Calculations on Ca2V3O8 [C2/m] (-0.75% biaxial strain in the (001) plane) with PBEsol yield a net magnetization of 0.23 μB per atom. With HSE06+D3, we obtain for AuAsS [Pca2₁] ((001) biaxial strain, ε = +3%) an average volume per atom of 23.0 Å3/atom. Calculations on Co₃PdNi₂ [Amm2] with PET-OMat-S (machine-learned potential) yield a minimum optical phonon frequency ω_min at the Γ point (imaginary modes negative) of 86.00 cm^-1. With PBEsol, we obtain for Hf2V3Rh [R-3m] a minimum optical phonon frequency ω_min at the Γ point (imaginary modes negative) of 135.1 cm^-1. With r2SCAN, we obtain for bismuth orthoarsenate [I4₁/amd] (using the BiTaO₄ cell parameters) a median optical excitation energy of 6.675 eV. With HSE06+D3(BJ), we obtain for Sb6SeS5 [P1] (at 2 GPa) a calculated bandgap of 0.00 eV. Experimentally, C4H4N8 (P21/c) at ambient pressure has a volume of 10.18 Å³/atom (100 K, diffraction). Calculations on C4H4N8 [P21/c] (at 1.5 GPa) with PET-MAD-S 1.6+D3(BJ) (machine-learned potential) yield an average volume per atom of 9.3 Å3/atom. Calculations on V4N [Pm-3m] (+1% biaxial strain in the (110) plane, other dimensions held) with r2SCAN yield a calculated bandgap of 0.00 eV.